Calculated properties

When monoclinic HfZrTiN3 (hafnium zirconium titanium nitride) (space group C2/m) is calculated with PET-OMat-S (machine-learned potential), the lowest optical phonon frequency at Γ (imaginary shown as negative) is 119.8 cm⁻¹.
When MgGeN2 (space group R3m) (+0.75% biaxial strain in the (0001) plane) is calculated with r²SCAN (remark: without LO-TO splitting), the highest Γ-point phonon frequency is 830 cm⁻¹.
When a sheet of TaSe2 is calculated with GGA-PBEsol (remark: without LO-TO splitting), the highest Γ-point phonon frequency is 268 cm⁻¹.
We ran GGA-PBEsol on hexagonal intermetallic Co3Ir (space group P-6m2) and found that its net magnetization is 1.27 Bohr magnetons per atom.
We ran LAK on tetragonal NbTaCN (space group P4/mmm) (-2.4% (100) biaxial strain) and found that its DOS within ~0.2 eV of E_F is 0.377 states/eV per atom and its average electron speed at the Fermi level is 9.083 10⁵ m/s.
We ran GGA-PBEsol on fluorite-type cobalt disilicide (space group Fm-3m) (-4.5% (001) biaxial strain) (remark: without LO-TO splitting) and found that its highest Γ-point phonon frequency is 399 cm⁻¹.
When tetragonal ordered Ba0.5Sr0.5O (space group P4/mmm) (pressurized to 12 GPa) is calculated with HSE06@PBE, the theoretical band gap E_g is 3.23 eV.
In the lab, Li2ZnSnS4 (Pc) shows a band gap of 2.87 eV (powder, diffuse reflectance). When Li2ZnSnS4 (space group I-42m) is calculated with GGA-PBE, the theoretical band gap E_g is 1.76 eV.